DFT results

| compound | space group | system | observed | functional | volume per atom [Å^3/atom] |
|---|---|---|---|---|---|
| orthorhombic Cs1 Cu3 Se4 Ti1 | No. 40 | - | - | PBE | 26 |
| monoclinic In4 Sr1 | No. 12 | - | - | r2SCAN | 32 |
| monoclinic As1 Te1 Th1 | No. 14 | - | - | PBE | 28 |
| tetragonal Br4 F1 Nb1 | No. 87 | - | - | r2SCAN+rVV10 | 28 |
| hexagonal Co3 Mo4 N8 Ta1 | No. 194 | - | - | r2SCAN | 10 |
| orthorhombic Cr1 F7 Rb1 Zr1 | No. 38 | - | - | r2SCAN+U | 15 |
| rhombohedral C3 Ta2 W2 | No. 166 | - | - | r2SCAN | 12 |
| ZrNiGe | P63mc | - | - | PBE | 16 |
| orthorhombic Ce3 Ga11 | No. 71 | - | - | PBE | 20 |
| orthorhombic Au3 Sn1 | No. 59 | - | - | r2SCAN | 19 |
| rhombohedral Ga1 Hf2 N5 Zn2 | No. 160 | - | - | r2SCAN+rVV10 | 12 |
| hexagonal Cu1 Ga3 La1 Ru1 | No. 187 | - | - | r2SCAN | 18 |
| monoclinic Ac3 N1 S3 | No. 12 | - | - | r2SCAN | 28 |
| orthorhombic Co4 Fe1 Y1 | No. 65 | - | - | r2SCAN | 14 |
| tetragonal Br5 Mn1 Rb3 | No. 140 | - | - | r2SCAN+U+rVV10 | 34 |
| orthorhombic Mn1 Si1 W1 | No. 63 | - | - | r2SCAN | 13 |
| tetragonal F2 O3 Pb2 V1 | No. 107 | - | - | r2SCAN+rVV10 | 15 |
| tetragonal Co2 Ge2 Nd1 | No. 139 | - | - | r2SCAN | 17 |
| Nb2Au | I4/mmm | - | - | r2SCAN | 18 |
| orthorhombic B2 Co1 W2 | No. 71 | - | volume = 10.26 Å³/atom (diffraction) | r2SCAN | 10 |
| orthorhombic B2 Mo2 Ta1 | No. 59 | NM calculation | - | PBE | 12 |
| triclinic F7 Hg1 Sn1 | No. 1 | - | - | optB86b-vdW | 15 |
| tetragonal Ag1 Bi1 Cl4 | No. 88 | - | - | r2SCAN+rVV10 | 25 |
| rhombohedral Te2 Tl1 Tm1 | No. 166 | - | - | r2SCAN+rVV10 | 33 |
| NiCu2 | I4/mmm | - | - | r2SCAN | 11 |
| tetragonal Cs2 F6 Mn1 Zn1 | No. 123 | - | - | r2SCAN+U | 16 |
| rhombohedral C5 Nb3 Ti1 W1 | No. 160 | - | - | PBE | 11 |
| monoclinic Ca1 Hg1 O6 Se2 | No. 14 | - | - | r2SCAN | 16 |
| tetragonal Cd1 Mo1 O6 Te1 | No. 113 | - | volume = 14.07 Å³/atom (293 K, diffraction) | PBE | 15 |
| orthorhombic Na1 O3 Rb1 Ru1 | No. 63 | - | - | r2SCAN | 15 |
| ThOF2 | I41/amd | - | - | r2SCAN+rVV10 | 14 |
| orthorhombic Fe1 Li2 N2 | No. 72 | NM calculation | - | r2SCAN | 10 |